Computed values

| crystal | space group | system | functional | remark | result | expt. |
|---|---|---|---|---|---|---|
| Zr2Ti3MoN6 | Cm | - | r²SCAN | - | density of states within about 0.4 eV of the Fermi energy 0.401 states/eV per atom | - |
| ordered TiGe0.25Si1.75 | C2 | - | r²SCAN | - | density of states within about 0.4 eV of the Fermi energy 0.330 states/eV per atom | - |
| rock-salt TiN | Fm-3m | - | GGA-PBEsol | - | density of states within about 0.4 eV of the Fermi energy 0.392 states/eV per atom; Voigt–Reuss–Hill shear modulus 207.4 GPa; VRH-averaged elastic modulus E 506.4 GPa; stiffness matrix element C11 663.5 GPa; stiffness matrix element C12 122.2 GPa; stiffness matrix element C44 173.4 GPa | shear modulus = 210 GPa (polycrystal, 298 K), Young's modulus = 350 GPa, C11 = 625 GPa (cubic), C12 = 165 GPa (cubic), C44 = 163 GPa (cubic) |
| Hf2Au | I4/mmm | - | GGA-PBEsol | - | density of states within about 0.4 eV of the Fermi energy 0.484 states/eV per atom | - |
| CrTiCN | R3m | W_Ti, under +2% of biaxial strain in the (0001) plane, 25% W | PW91 | not the ground state; doubtful | density of states within about 0.4 eV of the Fermi energy 0.508 states/eV per atom; spin polarization near EF 27.42 % | - |
| C2As2Te | - | freestanding sheet | GGA-PBEsol | - | density of states within about 0.4 eV of the Fermi energy 0.234 states/eV per atom | - |
| TaInS2 | P3m1 | - | GGA-PBE | - | density of states within about 0.4 eV of the Fermi energy 0.348 states/eV per atom | - |
| C15 ZrV2 | - | neutral vanadium-on-zirconium antisite, 24-atom cell | RPBE | doubtful | density of states within about 0.4 eV of the Fermi energy 1.735 states/eV per atom | - |
| W3MoSe3Te5 | Pm | - | optB88-vdW | - | density of states within about 0.4 eV of the Fermi energy 0.292 states/eV per atom | - |
| W3HfS8 | P-6m2 | - | vdW-DF2 | - | density of states within about 0.4 eV of the Fermi energy 0.102 states/eV per atom | - |
| ordered Hf0.2Ti0.8N | I4/m | neutral V_N (next to 1 Hf and 5 Ti), 30-atom cell | GGA-PBE | - | density of states within about 0.4 eV of the Fermi energy 0.452 states/eV per atom | - |
| TiNbAlC | P-3m1 | - | LAK | - | density of states within about 0.4 eV of the Fermi energy 0.315 states/eV per atom | - |
| C54-titanium disilicide | - | - | GGA-PBEsol | - | density of states within about 0.4 eV of the Fermi energy 0.356 states/eV per atom | - |
| PtPd2 | P-3m1 | Cu_Pt, 1 in 9 | GGA-PBEsol | doubtful | density of states within about 0.4 eV of the Fermi energy 1.458 states/eV per atom | - |
| Ga4Al2Sb3N3 | Pm | - | BLYP | - | density of states within about 0.4 eV of the Fermi energy 0.206 states/eV per atom | - |
| RuIr2Si6 | P-3m1 | - | DFT-LDA | - | density of states within about 0.4 eV of the Fermi energy 0.463 states/eV per atom | - |
| MgCu2Sn | P6_3/mmc | Bi_Sn, 1 in 6 | GGA-PBE | - | density of states within about 0.4 eV of the Fermi energy 0.301 states/eV per atom | - |
| ordered PtSe1.5Te0.5 | P-3m1 | - | PBE+D3(BJ) | - | density of states within about 0.4 eV of the Fermi energy 0.326 states/eV per atom | - |
| hexagonal close-packed titanium | - | Mo_Ti, under +1.6% of biaxial strain in the (0001) plane, 1 in 36 | GGA-PBEsol | - | density of states within about 0.4 eV of the Fermi energy 1.266 states/eV per atom | - |
| Ti2CS | P63/mmc | neutral Ti vacancy, 32-atom cell | DFT-LDA | - | density of states within about 0.4 eV of the Fermi energy 0.343 states/eV per atom | - |
| In6N5P | P3m1 | Sn_In (site 2 of 6), 1 in 24 | r²SCAN | - | density of states within about 0.4 eV of the Fermi energy 0.072 states/eV per atom | - |
| NbMoSe4 | P-6m2 | Cr_Mo, 1 in 4 | rev-vdW-DF2 | doubtful | density of states within about 0.4 eV of the Fermi energy 0.415 states/eV per atom | - |
| rock-salt TiC | Fm-3m | - | GGA-PBE | - | density of states within about 0.4 eV of the Fermi energy 0.154 states/eV per atom | - |
| HfTi2N3 | P2/m | - | r²SCAN | - | density of states within about 0.4 eV of the Fermi energy 0.399 states/eV per atom | - |
| HfVS4 | P2/m | - | GGA-PBE | - | density of states within about 0.4 eV of the Fermi energy 0.480 states/eV per atom; spin polarization near EF 69.23 %; maximum local spin moment 0.985 Bohr magnetons | - |
| AlB2-type CrB2 | P6/mmm | - | GGA-PBEsol | - | density of states within about 0.4 eV of the Fermi energy 0.739 states/eV per atom; spin polarization near EF 44.23 %; maximum local spin moment 0.647 Bohr magnetons; orientationally averaged unscreened plasma frequency 5.567 eV; ωp (basal plane) 5.185 eV; Drude ħω_p (c-axis component) 6.263 eV | ordered moment = 0.5 μB (for Cr, in a cycloidal order, by neutron scattering, on a very thin sample) |
| Ge2SiC | P3m1 | Sb_Ge (next to 1 C), 1 in 18 | DFT-LDA | - | density of states within about 0.4 eV of the Fermi energy 0.175 states/eV per atom | - |
| ordered Ge1.5Si1.5C | R3m | As_Si (next to 3 C and 1 Si), 1 in 12 | GFN1-xTB (tight binding) | - | density of states within about 0.4 eV of the Fermi energy 0.117 states/eV per atom | - |
| AlCu | P4/mmm | Ni substituting for Al, 1 in 16 | GGA-PBE | - | density of states within about 0.4 eV of the Fermi energy 0.276 states/eV per atom | - |
| Ge11Si4C | Pm | neutral Ge vacancy (site 7 of 11), 32-atom cell | GGA-PBEsol | - | density of states within about 0.4 eV of the Fermi energy 0.080 states/eV per atom | - |
| LaIn3 | Pm-3m | neutral V_In, 32-atom cell | GGA-PBE | - | density of states within about 0.4 eV of the Fermi energy 0.535 states/eV per atom | - |
| Ga3AsSb2 | P3m1 | neutral V_As, 24-atom cell | LAK | doubtful | density of states within about 0.4 eV of the Fermi energy 0.137 states/eV per atom | - |